DFT results

Q: What does PBEsol give for thortveitite-type magnesium diarsenate (under uniaxial strain of +1.6% in the [100] direction) (remark: without LO-TO splitting)?
A: The maximum zone-center phonon frequency (no LO-TO splitting) is 962 cm-1.
As measured, unstrained Mg2As2O7 (C2/m) has a highest zone-centre phonon of 1006 cm⁻¹ (powder, highest infrared absorption maximum).

Task: estimate the PET-MAD-S 1.6 (machine-learned potential) result for tetragonal rubidium niobate [P4mm, #99] (remark: without LO-TO splitting).
Answer: maximum zone-center phonon frequency (no LO-TO splitting) 831 cm-1

Task: estimate the PBE result for tetragonal NaLaPI [P4/mmm, #123] (remark: without LO-TO splitting).
Answer: maximum zone-center phonon frequency (no LO-TO splitting) 196 cm-1

Q: What does LDA give for GeSiO4 [Cmmm] (+1.5% biaxial strain in the (001) plane) (remark: without LO-TO splitting)?
A: The maximum zone-center phonon frequency (no LO-TO splitting) is 865 cm-1.